Compound  Space group  Case  experiment  Method  Remark  Result
MnB4  Immm  spins up-up-down  -  PBEsol  -  net magnetic moment μ 0.0 Bohr magnetons per atom
Hf2Pt6B  Fm-3m, #225  -  -  GAM  -  average DOS within approximately ±0.2 eV of the Fermi level 0.902 states/eV per atom
IrO3  R-3c, #167  -  -  PBEsol  -  average DOS within approximately ±0.2 eV of the Fermi level 0.472 states/eV per atom
FePt3  I4/mmm, #139  (001) biaxial strain, ε = -0.75%  unstrained FePt3 (Pm-3m): volume = 14.42 Å³/atom (diffraction)  PET-OMat-S (machine-learned potential)  -  V/N 15 Å³ per atom
Ag2AlInSTe3  P1, #1  -  -  r2SCAN  -  electron effective mass m* 0.13 m0
TiAl2  I41/amd  +3% biaxial strain in the (001) plane, other dimensions held  -  TPSS  -  average DOS within approximately ±0.4 eV of the Fermi level 0.482 states/eV per atom
SrBa2YTe4  P2/m  -  -  r²SCAN+SOC  -  V/N 38 Å³ per atom
Mg3CdZn2Te6  Cm, #8  -  -  PET-MAD-S 1.6 (machine-learned potential)  -  heat of formation -0.8 eV/atom
Cu2SiSe2S  Cmc21, #36  -  -  MACE-MPA-0 (machine-learned potential)  -  V/N 20 Å³ per atom
Ni2FeGaN  P4/mmm, #123  -  -  r2SCAN  -  V/N 11 Å³ per atom
Cd3HgTe4  Fmm2, #42  +1.5% [110] uniaxial strain, lateral dimensions fixed  Cd0.75Hg0.25Te (alloy, F-43m): optical gap = 1.03 eV (film, electrodeposited, annealed at 300 C, optical absorption)  HSE06  -  calculated band gap Eg 1.0 eV
Hg4ZnSe4Te  Imm2, #44  -  -  AM05  doubtful: it includes the strain energy of another functional's geometry  heat of formation -0.3 eV/atom